compound; symmetry; case; functional; average volume per atom [A^3/atom]; lab value
monoclinic Al7 As6 Ga1 P2; Pm, monoclinic; -; GFN1-xTB (tight binding); 21.7; -
tetragonal Al1 As8 Ga3 In4; P-4m2, tetragonal; -3% uniaxial deformation along [110]; HSE06; 25.3; -
rhombohedral Br6 Ca1 K1 Na1 Sr1; R3, rhombohedral; -; r2SCAN; 34.9; -
trigonal Pt2 Si3; P-3m1, trigonal; -; PBEsol; 15.9; -
tetragonal F2 O1 Ta1; P4/mmm, tetragonal; -; r2SCAN; 16.0; -
cubic Ir1 La1 Si1; P2₁3, cubic; -; r2SCAN; 22.0; volume 21.47 Å³/atom (diffraction)
rhombohedral Al3 Ga1 In1 P5; R3m, rhombohedral; +3.6% equibiaxial strain in (0001); PBEsol; 22.5; -
C20H8Cl4N2; P21/c; -; rVV10; 11.6; volume 11.88 Å³/atom (150 K, diffraction)
tetragonal Mo5 Nb2; I4/mmm, tetragonal; -1.6% uniaxial deformation along [110]; PBEsol; 15.8; -
Li4MnVP3O12; P1; -; r2SCAN; 11.1; -
Cr3C2; P4/mbm; +1.5% biaxial strain in the (110) plane; OFR2; 8.5; unstrained Cr3C2 (Pnma): volume 8.98 Å³/atom (diffraction)
orthorhombic ordered Cs₀.₅K₁.₅S; Ibam, orthorhombic; -; PBEsol; 35.2; -